Pb2 Se2 Sn1 Te1 in Immm, no. 71 by MACE-MPA-0 (machine-learned potential) (remark: without LO-TO splitting) => highest-frequency Γ mode without LO–TO splitting 121 cm^-1
Be1 In2 P2 S1 in P-6m2, no. 187 by PBE (remark: doubtful: the gap is so narrow that the bands may be inverted) => CBM effective mass 0.36 m_0
Zn4Se2TeS in Amm2 by SevenNet-0 (machine-learned potential) => total-energy difference E − E(ordered I-42m) 12.27 meV/atom
Al1 C3 Hf5 Si1 in R3m, no. 160 by r²SCAN => mean density of states in a window of roughly ±0.2 eV centred on E_F 0.304 states/eV per atom
Cd1 Mn1 Se3 Zn1 in Imm2, no. 44 by AM05 (remark: not the ground state) => calculated bandgap energy 0.27 eV
Bi3 S3 Sb1 Te3 in R3m, no. 160, +2% uniaxial strain parallel to [1-100] by LDA => calculated bandgap energy 0.38 eV
alpha-iron phosphate in P3121, no. 152 by B3LYP (remark: not the ground state) => max. atomic spin moment m_s 4.139 μB [measured: FePO4 (Pnma): ordered moment 4.15 μB (for Fe, at 2 K, by neutron diffraction, on a powder)]
NbC in P-6m2 by PBEsol => mean density of states in a window of roughly ±0.2 eV centred on E_F 0.831 states/eV per atom, average Fermi velocity 3.627 10⁵ m/s
ordered GaTe0.25Se0.75 in P3m1, no. 156 by PET-OMat-S+D3(BJ) (machine-learned potential) => bulk modulus K 30 GPa
Cu1 N2 Rb1 Ti1 in P-4m2, no. 115, +0.75% uniaxial strain parallel to [001] by SCAN => calculated bandgap energy 1.05 eV
O1 Rb1 Te1 Y1 in Pmm2, no. 25, -2.25% biaxial strain parallel to (001), zero out-of-plane strain by PBEsol => mean distance to the closest neighbouring atom 2.502 angstrom, shortest center-to-vertex distance in the Y coordination polyhedron 2.122 angstrom, maximum first-shell bond length around yttrium 2.122 angstrom
O13 Pb4 Sb2 Zr2 in Imm2, no. 44 by PET-OMat-S (machine-learned potential) => cell volume per atom 15.0 Å³ per atom